Computed values

SrTiF6 (space group Fm-3m)
functional: HSE06
clamped-ion dielectric permittivity ε(∞): 1.91
index of refraction: 1.38
birefringence Δn: 0.000
reflectance R (hν < E$_{g}$): 0.026
high-frequency polarizability α$_{∞}$: 8.72 Å³ per formula unit

triclinic BaFe$_{2}$(P$_{2}$O$_{7}$)$_{2}$ (space group P$\bar{1}$)
functional: r2SCAN+U and HSE06
clamped-ion dielectric permittivity ε(∞): 2.88
ε$_{0}$ − ε$_{∞}$: 5.53
index of refraction: 1.70
birefringence Δn: 0.041
reflectance R (hν < E$_{g}$): 0.067
high-frequency polarizability α$_{∞}$: 26.1 Å³ per formula unit

orthorhombic K$_{2}$Cu(CO$_{3}$)$_{2}$ (space group Fdd2)
functional: r2SCAN and HSE06
clamped-ion dielectric permittivity ε(∞): 2.47
ε$_{0}$ − ε$_{∞}$: 2.85
index of refraction: 1.57
birefringence Δn: 0.173
reflectance R (hν < E$_{g}$): 0.049
high-frequency polarizability α$_{∞}$: 12.1 Å³ per formula unit

Na3As (space group P63/mmc)
functional: r²SCAN
clamped-ion dielectric permittivity ε(∞): 7.25
ε$_{0}$ − ε$_{∞}$: 5.74
index of refraction: 2.69
birefringence Δn: 0.014
reflectance R (hν < E$_{g}$): 0.210
high-frequency polarizability α$_{∞}$: 15.9 Å³ per formula unit

Cu2(PO4)F (space group C2/c)
functional: HSE06
clamped-ion dielectric permittivity ε(∞): 3.21
index of refraction: 1.79
birefringence Δn: 0.027
reflectance R (hν < E$_{g}$): 0.081
high-frequency polarizability α$_{∞}$: 8.73 Å³ per formula unit

melilite-type Ba$_{2}$MnSi$_{2}$O$_{7}$
functional: HSE06
clamped-ion dielectric permittivity ε(∞): 2.84
index of refraction: 1.68
birefringence Δn: 0.006
reflectance R (hν < E$_{g}$): 0.065
high-frequency polarizability α$_{∞}$: 17.0 Å³ per formula unit

Ge
functional: HSE06
clamped-ion dielectric permittivity ε(∞): 15.7
index of refraction: 3.96
birefringence Δn: 0.000
reflectance R (hν < E$_{g}$): 0.356
high-frequency polarizability α$_{∞}$: 4.52 Å³ per formula unit
observed: electronic permittivity = 16.6, refractive index = 4 (rounded)

hexagonal Pb$_{7}$Cl$_{2}$F$_{12}$ (space group P$\bar{6}$)
functional: r²SCAN
remark: has imaginary modes
clamped-ion dielectric permittivity ε(∞): 3.69
index of refraction: 1.92
birefringence Δn: 0.041
reflectance R (hν < E$_{g}$): 0.099
high-frequency polarizability α$_{∞}$: 40.8 Å³ per formula unit
frequency of the highest polar LO mode: 354 cm^-1

In2Te5 (space group C2/m)
functional: HSE06
clamped-ion dielectric permittivity ε(∞): 11.7
index of refraction: 3.43
birefringence Δn: 1.113
reflectance R (hν < E$_{g}$): 0.300
high-frequency polarizability α$_{∞}$: 45.3 Å³ per formula unit

LiGaSi (space group F-43m)
functional: r²SCAN
clamped-ion dielectric permittivity ε(∞): 17.4
ε$_{0}$ − ε$_{∞}$: 2.42
index of refraction: 4.17
birefringence Δn: 0.000
reflectance R (hν < E$_{g}$): 0.376
high-frequency polarizability α$_{∞}$: 9.99 Å³ per formula unit

Sr4P2Te (space group Fd-3m)
functional: r2SCAN and r2SCAN+rVV10
clamped-ion dielectric permittivity ε(∞): 4.74
ε$_{0}$ − ε$_{∞}$: 3.79
index of refraction: 2.18
birefringence Δn: 0.000
reflectance R (hν < E$_{g}$): 0.137
high-frequency polarizability α$_{∞}$: 36.4 Å³ per formula unit

monoclinic Tl$_{2}$LaP$_{2}$S$_{7}$ (space group C2/m)
functional: HSE06
clamped-ion dielectric permittivity ε(∞): 5.40
index of refraction: 2.32
birefringence Δn: 0.124
reflectance R (hν < E$_{g}$): 0.159
high-frequency polarizability α$_{∞}$: 42.8 Å³ per formula unit

Cd3Se2S (space group Cc)
functional: r2SCAN and r2SCAN+rVV10
clamped-ion dielectric permittivity ε(∞): 6.17
ε$_{0}$ − ε$_{∞}$: 3.41
index of refraction: 2.48
birefringence Δn: 0.003
reflectance R (hν < E$_{g}$): 0.182
high-frequency polarizability α$_{∞}$: 24.7 Å³ per formula unit

monoclinic MgGe$_{2}$O$_{5}$ (space group C2/c)
functional: HSE06
clamped-ion dielectric permittivity ε(∞): 3.35
index of refraction: 1.83
birefringence Δn: 0.036
reflectance R (hν < E$_{g}$): 0.086
high-frequency polarizability α$_{∞}$: 8.86 Å³ per formula unit

monoclinic Ba$_{2}$Mn(PO$_{4}$)$_{2}$ (space group P2$_{1}$/c)
functional: HSE06
clamped-ion dielectric permittivity ε(∞): 2.78
index of refraction: 1.67
birefringence Δn: 0.020
reflectance R (hν < E$_{g}$): 0.063
high-frequency polarizability α$_{∞}$: 17.4 Å³ per formula unit

triclinic Cr$_{4}$OF$_{11}$ (space group P1)
functional: r2SCAN+U and HSE06
clamped-ion dielectric permittivity ε(∞): 2.97
ε$_{0}$ − ε$_{∞}$: 3.14
index of refraction: 1.72
birefringence Δn: 0.243
reflectance R (hν < E$_{g}$): 0.070
high-frequency polarizability α$_{∞}$: 17.3 Å³ per formula unit